First-principles data

At the PET-MAD-S 1.6+D3(BJ) (machine-learned potential) level, As₂OSeS in P1 ((010) biaxial strain, ε = -0.8%) (remark: without LO-TO splitting) shows a highest optical phonon frequency at Γ of 700 cm⁻¹. According to DFT-PBEsol, Pb₂SnF₈ in C2/m (remark: without LO-TO splitting) has a highest optical phonon frequency at Γ of 567 cm⁻¹. At the DFT-PBEsol level, Ta8In in I4/mmm (remark: without LO-TO splitting) shows a highest optical phonon frequency at Γ of 186 cm⁻¹. According to DFT-PBEsol, TaFeRh₂ in P4/mmm (remark: without LO-TO splitting) has a highest optical phonon frequency at Γ of 243 cm⁻¹. According to DFT-PBEsol, Ba₂YAuO₆ in Fm3̄m (remark: without LO-TO splitting) has a highest optical phonon frequency at Γ of 730 cm⁻¹. At the DFT-PBEsol level, HfTi₂Ru in P4/mmm (remark: without LO-TO splitting) shows a highest optical phonon frequency at Γ of 297 cm⁻¹. At the MACE-MPA-0 (machine-learned potential) level, germanium disulfide (GeS₂) in I4̄2d (ε = +2.4% along [110], all other strain components zero) (remark: without LO-TO splitting) shows a highest optical phonon frequency at Γ of 350 cm⁻¹. At the DFT (r2SCAN) level, Li4ZrS4 in I-42m (remark: without LO-TO splitting) shows a highest optical phonon frequency at Γ of 460 cm⁻¹. According to Stillinger-Weber (force field), ordered Cd₀.₄Hg₀.₄Zn₀.₂Se in R3m ((101̄0) biaxial strain, ε = -1.2%) (remark: without LO-TO splitting) has a highest optical phonon frequency at Γ of 315 cm⁻¹. According to DFT-PBEsol, ordered Mg₀.₆Zn₀.₄Se in R3̄m (remark: without LO-TO splitting) has a highest optical phonon frequency at Γ of 323 cm⁻¹. According to PET-OMAD-S (machine-learned potential), orthorhombic tin monosulfide in Pnma (remark: doubtful: it relaxed to a cell whose proportions differ from the given one's by over 8%; without LO-TO splitting) has a highest optical phonon frequency at Γ of 276 cm⁻¹. According to DFT (r2SCAN), Fe₆ZnSi in P4/mmm (remark: without LO-TO splitting) has a highest optical phonon frequency at Γ of 340 cm⁻¹. At the DFT-PBEsol level, Pt3Au2 in P-3m1 (remark: without LO-TO splitting) shows a highest optical phonon frequency at Γ of 165 cm⁻¹. According to DFT-PBEsol, KLi₂Cu₃P₂ in R3̄m (remark: without LO-TO splitting) has a highest optical phonon frequency at Γ of 405 cm⁻¹. At the DFT-PBEsol level, calcium metaniobate (CaNb₂O₆) in C2/m ((001) biaxial strain, ε = -1%) (remark: without LO-TO splitting) shows a highest optical phonon frequency at Γ of 848 cm⁻¹. When unstrained CaNb2O6 (Pbcn) is measured, the highest zone-centre phonon is 904 cm⁻¹ (powder, FT-Raman at room temperature). According to rVV10, H₂GaCl₅ in P1 (remark: without LO-TO splitting) has a highest optical phonon frequency at Γ of 2627 cm⁻¹.